Computed values

Experimentally, Li3SbO4 (P2/c) has a volume of 9.49 Å³/atom (293 K, diffraction). Within r²SCAN, lithium orthoantimonate [C2/c] is found to have a volume per atom of 9.5 Å3/atom.

Measurements on NdNbO4 (C2/c) find a volume of 13.22 Å³/atom (diffraction). Within r²SCAN, neodymium niobate [C2/c] is found to have a volume per atom of 13.4 Å3/atom.

Within r²SCAN+rVV10, Br3ClCsFTh [Pnma] is found to have a volume per atom of 38.5 Å3/atom.

Cl3CrRb [Pm-3m] was studied in r²SCAN, where its volume per atom equals 24.6 Å3/atom.

Within r²SCAN+U, Y2CuTiO6 [P21/c] is found to have a volume per atom of 11.4 Å3/atom.

AsLu2Se2Tl [R-3m] was studied in r²SCAN+rVV10, where its volume per atom equals 26.2 Å3/atom.

MoNbO5 [P-1] was studied in r²SCAN, where its volume per atom equals 13.8 Å3/atom.

GdBrCl [R3m] was studied in r²SCAN+rVV10, where its volume per atom equals 27.8 Å3/atom.

Within r²SCAN+rVV10, lithium strontium vanadate [I-4] is found to have a volume per atom of 13.5 Å3/atom.

Within r²SCAN+U, FeNa4O5 [P-1] is found to have a volume per atom of 11.5 Å3/atom.

Within r²SCAN+U, Fe4MnO8Sr [P-31m] is found to have a volume per atom of 12.8 Å3/atom.

Experiment gives HgS (F-43m) a volume of 25.05 Å³/atom (diffraction). NaCl-type mercury sulfide was studied in r²SCAN+rVV10, where its volume per atom equals 20.6 Å3/atom.

Within r²SCAN, monoclinic sodium azide is found to have a volume per atom of 14.0 Å3/atom.

Within r²SCAN, V2GaN [P63/mmc] (no spin) is found to have a volume per atom of 11.5 Å3/atom.

Fe2CrSe4 [P-1] was studied in r²SCAN, where its volume per atom equals 19.7 Å3/atom.

When CrO3 (Ama2) is measured, the volume is 14.71 Å³/atom (diffraction). chromium trioxide [C2/m] was studied in r²SCAN+rVV10, where its volume per atom equals 11.9 Å3/atom.